First-principles data

Cs-K compound CsK2 [Fd-3m]
functional: r2SCAN+rVV10
volume per atom: 89.6 A^3/atom
lab value: CsK2 (P63/mmc): volume 87.50 Å³/atom (diffraction)

Ca2Y3Te6 [C2/m]
functional: r2SCAN+rVV10
volume per atom: 32.5 A^3/atom

In8RuSi7O28 [Cm]
functional: B3LYP
volume per atom: 12.5 A^3/atom

Ru4ZnP2 [Pnma]
functional: DFT (r2SCAN)
volume per atom: 13.3 A^3/atom

baghdadite (Ca3ZrSi2O9)
functional: DFT (r2SCAN)
volume per atom: 13.0 A^3/atom
lab value: volume 13.05 Å³/atom (diffraction)

Mg8Hg16Cd7SnS32 [I-42m]
functional: HSEsol
volume per atom: 24.4 A^3/atom

Mn2GeI6 [P-31m]
functional: r2SCAN+U+rVV10
volume per atom: 34.5 A^3/atom

ordered InAs0.75P0.25 [P-43m]
functional: r2SCAN+rVV10
volume per atom: 27.4 A^3/atom

Bi17Sc6SbO36 [P1]
functional: r2SCANh
volume per atom: 16.1 A^3/atom

Pt-Ag compound Pt4Ag [R-3m]
functional: DFT (r2SCAN)
volume per atom: 15.6 A^3/atom

CdZnGe2Sb4 [I-4]
functional: DFT (r2SCAN)
volume per atom: 30.0 A^3/atom

Na2Se2O7 [P-1]
functional: DFT (r2SCAN)
volume per atom: 14.0 A^3/atom

holmium zirconium oxide (Ho4Zr3O12) [P-1]
functional: r2SCAN+rVV10
volume per atom: 12.9 A^3/atom

calcium gallium nitride (CaGaN) [P4/nmm]
functional: DFT (r2SCAN)
volume per atom: 15.9 A^3/atom
lab value: volume 16.05 Å³/atom (diffraction)

Ni7GeAs2 [I4/mmm]
functional: DFT (r2SCAN)
volume per atom: 12.3 A^3/atom

Ti-Mo-Ir compound Ti3MoIr [I4mm]
functional: DFT (r2SCAN)
volume per atom: 15.5 A^3/atom

double perovskite Sr2LuNbO6
functional: hybrid DFT (HSE06)
volume per atom: 13.7 A^3/atom

titanium tin carbide (Ti3SnC2) [P6_3/mmc]
functional: DFT (LDA)
volume per atom: 12.7 A^3/atom

zinc gallium tungsten oxide (Zn8Ga15WO32) [R-3m]
functional: r2SCANh
volume per atom: 10.3 A^3/atom

Bi8CoIn3Nb4O28 [P2]
functional: DFT (r2SCAN)
volume per atom: 14.1 A^3/atom

aluminum bismuth arsenide (Al8BiAs7) [F-43m]
functional: r2SCAN+rVV10
volume per atom: 23.7 A^3/atom

Cu7Zn5 [P-1]
functional: DFT (r2SCAN)
volume per atom: 12.3 A^3/atom

NbSiO4 [I4_1/a]
functional: DFT (r2SCAN)
volume per atom: 9.4 A^3/atom

Hg3TiO2F6 [R-3m]
functional: HSE06+D3
volume per atom: 14.4 A^3/atom

Ta24W7Fe [Fm-3m]
functional: DFT (r2SCAN)
volume per atom: 17.2 A^3/atom

La16MnO16Se3S8 [Fmm2]
functional: DFT (r2SCAN)
volume per atom: 20.5 A^3/atom

scandium bismuth telluride (Sc5Bi4Te) [I4/m]
functional: DFT-PBEsol
volume per atom: 25.8 A^3/atom

LiNi4Al8 [I4/mmm]
functional: r2SCAN+rVV10
volume per atom: 13.7 A^3/atom

Y2Fe2Si2B [Cm]
functional: DFT (r2SCAN)
volume per atom: 16.9 A^3/atom

Rh-Pd compound RhPd2 [I4/mmm]
functional: DFT (r2SCAN)
volume per atom: 14.7 A^3/atom

Mg2V2O7 [C2/c]
functional: r2SCAN+rVV10
volume per atom: 13.0 A^3/atom
lab value: Mg2V2O7 (P-1): volume 12.13 Å³/atom (diffraction)

strontium manganese tin oxide (Sr2MnSn2O8) [C2/m]
functional: r2SCAN+rVV10
volume per atom: 13.8 A^3/atom